Computed values

compound & symmetry & system & method & remark & calculated energy gap [eV] & measured \\
\hline
HfPdZn4 & P4/mmm & - & HSE06 & - & 0.0 & - \\
Cs2Y2S3Te & P3m1 & - & DD-RSH-CAM & - & 2.2 & - \\
tetradymite (Bi$_{2}$STe$_{2}$) & R-3m, rhombohedral & +1.12% shear strain between [1-100] and [0001] & HSE06 & - & 0.7 & unstrained Bi2STe2 (R-3m): band gap = 0.22 eV (polycrystal, from the Seebeck coefficient against temperature) \\
AgAsBa$_{2}$O$_{6}$ & I4/m, tetragonal & on the lattice of Ba2AgSbO6 & HSE06 & - & 1.5 & - \\
AsGa$_{6}$P$_{3}$Sb$_{2}$ & Cm, monoclinic & - & HSE06 & - & 1.0 & - \\
c-BN & - & - & TASK & - & 5.4 & band gap = 6.17 eV (zincblende) \\
MoNi$_{4}$ & R-3m, rhombohedral & - & BEEF-vdW & - & 0.0 & MoNi4 (I4/m): band gap = 0 eV (metallic, no gap) \\
Al$_{2}$Pt$_{5}$Y & I4/mmm, tetragonal & - & HSEsol & - & 0.0 & - \\
GaInO$_{3}$ & R32, rhombohedral & - & HSE06 & - & 3.4 & GaInO3 (β-Ga2O3 type, C2/m): band gap = 3.3 eV (approximate) \\
BiHf$_{2}$NaO$_{6}$ & Imm2, orthorhombic & +2% uniaxial strain along [001], other dimensions held & HISS+SOC & - & 4.6 & - \\
AuLaS$_{2}$ & C2/m, monoclinic & - & HSE06 & - & 2.5 & - \\
B$_{3}$InSb$_{4}$ & R3m, rhombohedral & at 10 GPa & SCAN+rVV10 & - & 0.0 & - \\
AsNbP & C2/m, monoclinic & +1.2% shear strain between [001] and [010] & PBEsol & - & 0.0 & - \\
Al$_{2}$LuSi$_{2}$ & P-3m1, trigonal & - & HSE06 & - & 0.0 & - \\
LiPSr & P4/nmm, tetragonal & - & HISS+SOC & - & 1.8 & - \\
Ba$_{2}$O$_{6}$SeZn & Fm-3m, cubic & +2.4% biaxial strain in the (001) plane, other dimensions held & B1WC & - & 0.9 & - \\
PbSn$_{3}$Te$_{4}$ & Cmmm, orthorhombic & - & vdW-DF3-opt2 & doubtful: the gap is so narrow that the bands may be crossed or inverted & 0.0 & - \\
Cd$_{2}$OS & P3m1, trigonal & at 1.5 GPa & HSE06 & - & 0.6 & - \\
GaRu$_{2}$Y$_{3}$ & P4/mmm, tetragonal & - & HSE06 & - & 0.0 & - \\
Cu$_{2}$YZn$_{3}$ & P6/mmm, hexagonal & - & BLYP & - & 0.0 & - \\
As$_{2}$B$_{7}$N$_{5}$ & I-4m2, tetragonal & - & HSE06 & - & 1.0 & - \\
Sr2LaFeO6 & Fm-3m & - & evGW0@r2SCAN & not the ground state & 2.7 & - \\
Cs$_{2}$K$_{2}$P$_{2}$Zn & R-3m, rhombohedral & - & SOGGA & - & 1.0 & - \\
CoMnRhSi & F-43m, cubic & - & HISS & - & 0.0 & - \\
Br$_{2}$NiSe$_{6}$ & P-1, triclinic & - & HSE06 & - & 1.8 & - \\
HgK$_{4}$Sb$_{2}$ & R-3m, rhombohedral & - & PBEsol & - & 0.9 & - \\
Ba$_{2}$CoGe & Cm, monoclinic & - & HSEsol & - & 0.0 & - \\
Na2GeBr3Cl & Amm2 & - & HISS & - & 3.9 & - \\
HfMoS$_{3}$Te & P3m1, trigonal & - & HSE12s & - & 0.0 & - \\
ordered In$_{0.25}$Al$_{0.75}$P$_{0.25}$Sb$_{0.75}$ & R3m, rhombohedral & - & PBEsol & - & 0.6 & - \\
wurtzite MgTe & P6$_{3}$mc, hexagonal & +1.5% biaxial strain in the (0001) plane & HSE12s & - & 3.2 & unstrained MgTe (β, wurtzite, P63mc): band gap = 3.49 eV (direct) \\
K2NaAgF6 & Fm-3m & on the lattice of K2NaCuF6 & SCAN & doubtful: a missing or small moment may come from starting with too little spin, or none & 0.0 & - \\